First-principles data

At the r2SCAN, from the optical spectrum level, Ca3Pd2Bi3 [Cmcm] shows a plasma energy of the free electrons of 2.58 eV.
According to HSE06 with independent particles, cubic Zn8Te7S [F-43m] (wavelength: 589) has an electronic permittivity by independent particles on HSE06's bands of 6.81.
At the DD-r2SCANH with spin-orbit coupling level, Ca3UN4 [I4/mmm] shows a computed band gap of 2.5 eV.
According to r2SCANh, pabstite (BaSnSi3O9) (remark: without LO-TO splitting) has a top optical phonon of 1140 cm⁻¹.
At the linear response in r2SCAN level, NaCl-type YSe shows an electron-phonon coupling λ of 0.96.
According to r2SCANh, ferroelectric BaAl2O4 has a computed band gap of 5.6 eV. Measurements on BaAl2O4 (P63) find an optical gap of 6.5 eV (roughly, at 10 K, by ultraviolet excitation spectroscopy, on a powder).
According to AMSET (on r2SCAN's bands), PbBi2Se4 [R-3m] (wavelength: 1000, thickness: 2500, diameter: 30, bias: 5, gap: HSE06, bands: semilocal) has a mobility of electrons in the photodiode of 491.9 cm²/(V s) and a mobility of holes in the photodiode of 134.1 cm²/(V s).
According to r2SCAN+rVV10, harmonic, orthorhombic La3ZnSi2 (lanthanum zinc silicide) [Pnma] has a root-mean-square displacement of Zn along one axis at 298 K by r2SCAN of 0.106 Å.
At the r2SCAN meta-GGA level, the (105) facet of tetragonal LaOsGe3 (lanthanum osmium germanide) [I4mm] shows a surface energy of 1.3 J/m².
At the a photodiode's simulation (drift-diffusion, with HSE06's gap and AMSET on r2SCAN's bands) level, hexagonal BaZn(BO3)F [P-6] (remark: for evenly absorbed light, since the calculation absorbs none) shows a photodiode bandwidth of 3.39 GHz and a saturation current density of 2506.7 A/cm².
At the r2SCAN+rVV10 level, orthorhombic CaPb3Te4 (calcium lead telluride) [Cmmm] shows a density of 7.20 g/cm³, an energy above competing phases of 14 meV/atom and a cohesive energy of 3.53 eV/atom.
At the r2SCAN meta-GGA level, a (110)-oriented tetragonal WOI2Br surface [P42/mnm] shows a surface energy of 0.0 J/m².
At the r2SCAN meta-GGA level, monoclinic TlMn2S4 (thallium manganese sulfide) [P2/m] shows a density of 4.63 g/cm³, an energy above competing phases of 3 meV/atom, a cohesive energy of 3.65 eV/atom and a states at Fermi level of 0.41 per eV per atom.
At the r2SCAN meta-GGA level, a (100)-oriented cubic Yb-Ni-Cd compound YbNi4Cd surface [F-43m] shows a work function of 4.3 eV.
At the r2SCAN meta-GGA level, Mn2Pd5Zn [Pbam] shows a net moment of 1.1 μB per atom.
At the r2SCAN+rVV10 level, tetragonal ReAlGe (rhenium aluminum germanide) [P4/nmm] shows a volume of 14 Å³ per atom.
According to r2SCAN meta-GGA, rhombohedral SrBi3O6 (strontium bismuth oxide) [R-3] has a density of 8.19 g/cm³, an energy above competing phases of 116 meV/atom, a cohesive energy of 4.10 eV/atom and a states at Fermi level of 0.11 per eV per atom.
At the MPB, on r2SCAN+rVV10 with the gap of G0W0@r2SCAN level, tetragonal Cd4BeTe5 (cadmium beryllium telluride) [I-4] (gap: G0W0) shows a shortest wavelength at which a waveguide's dispersion is anomalous of 813 nm.
According to r2SCAN+rVV10, from the Fermi surface, MgP2 [C2/m] has a mean plasma frequency of 4.22 eV.
According to r2SCAN meta-GGA, hexagonal SrGaGe (strontium gallium germanide) [P63/mmc] has a resistivity at 300 K of a square wire 8 nm wide in r2SCAN, with any correction for spin-orbit coupling of 90.2 μΩ cm, a Drude lifetime of the electrons at 300 K in r2SCAN, with any correction for spin-orbit coupling of 5.7 fs, a phonon-limited resistivity at 77 K by Ziman's formula in r2SCAN, with any correction for spin-orbit coupling of 21.49 μΩ cm, a plasma energy in r2SCAN of 2.86 eV, a rise of the phonon-limited resistivity with temperature at 300 K in r2SCAN, with any correction for spin-orbit coupling of 0.346 % per K and a ratio of the highest to the lowest resistivity by direction in r2SCAN, with any correction for spin-orbit coupling of 1.86.
According to PET-MAD, in a cluster expansion on structures that the potential relaxed and DFT didn't, tetragonal Ta-W compound TaW7 [P4/mmm] has a share of antisites at 1000 K by a learned potential's cluster expansion of 87.5 % and an ordering energy by a learned potential's cluster expansion of 3 meV per atom.
At the r2SCAN meta-GGA level, orthorhombic SrCu2GeSe4 [Ama2] shows a lattice thermal conductivity along c at 300 K by the Boltzmann equation in r2SCAN of 1.49 W/(m K).
At the r2SCAN meta-GGA level, RbCuZrS3 [Cmcm] (no spin) shows a volume of 23 Å³ per atom.
According to r2SCAN meta-GGA, Na3Sn2 [R-3m] has a shear modulus of 10 GPa and a Young's modulus of 27 GPa.